Simulation summary

SiSSe (P3m1) was studied in optB88-vdW, where its average volume per atom equals 20 Å³/atom.

Within HSE06, a neutral Cr-on-Nb antisite (CrNb) (site 2 of 2) in CrNb3S6 (P6_322) (simulation box of 40 atoms) is found to have a net magnetic moment of the simulation cell (spin only) of 13.12 μB and a highest spin moment of any atom of 2.915 μB.

a (0001)-oriented delta-Al3Ni2 surface (P-3m1) (d_slab = 4.9 Å) was studied in r2SCAN (remark: doubtful: it includes the strain energy of another functional's geometry), where its E_surf equals 1.8 J/m².

Within r2SCAN, a (010)-oriented ordered Hf0.5Ti0.5O2 surface (Pc) (d_slab = 9.9 Å) (remark: doubtful: it includes the strain energy of another functional's geometry) is found to have an E_surf of 1.6 J/m².

rhombohedral bismuth triiodide (R-3) was studied in HSE06, where its theoretical lowest direct bandgap equals 3.036 eV. In experiments on BiI3 (R-3), the smallest direct gap is 1.96 eV (single crystal, spectroscopic ellipsometry).

FePtNi4 (P3m1) was studied in WC, where its ΔH_f equals 0.0 eV/atom.

A neutral Hg-site vacancy (VHg) in cinnabar-type mercuric oxide (simulation box of 24 atoms) was studied in HSE06@PBE (remark: doubtful), where its theoretical widest gap in the density of states around E_F equals 0.834 eV. Measurements on undoped HgO (Pnma) find a band gap of 1.9 eV (powder).

Within PBEsol, InB3N2P2 (Cm) is found to have an electronic DOS in a window of about ±0.4 eV centered on the Fermi energy of 0.187 states/eV per atom.

Fe2VN3 (P3m1) was studied in PBEsol, where its cell length a equals 2.993 Å and its unit-cell edge length c equals 7.397 Å.

Within r2SCAN, InGaScAlO6 (Cm) is found to have a theoretical band-gap energy of 3.4 eV.

a (11-20)-oriented ordered KCl0.5Br0.5 surface (R-3m) (d_slab = 8.8 Å) was studied in PET-MAD-S 1.6 (machine-learned potential), where its E_surf equals 0.3 J/m².

Within PBEsol, a (100)-oriented Ti2CSi surface (Pmn2_1) (d_slab = 6.0 Å) is found to have a work function of 3.7 eV.

A two-dimensional (2D) nanosheet of 2H-tantalum disulfide (2 layers thick) was studied in rVV10, where its work function equals 6.1 eV. When TaS2 (P63/mmc) is measured, the work function is 5.6 eV.

a (11-20)-oriented ordered In0.2Ga0.4Al0.4Sb surface (R3m) (d_slab = 6.7 Å) was studied in PBE, where its CBM depth below vacuum equals 4.6 eV.

Within vdW-DF2, a two-dimensional (2D) nanosheet of graphite (carbon) (P6_3/mmc) (4 layers thick) is found to have a cleaving energy of 0.4 J/m².

ordered NbW0.5Mo0.5S4 (P3m1) was studied in PBE+D3(BJ), where its cell length a equals 3.223 Å and its unit-cell edge length c equals 23.97 Å.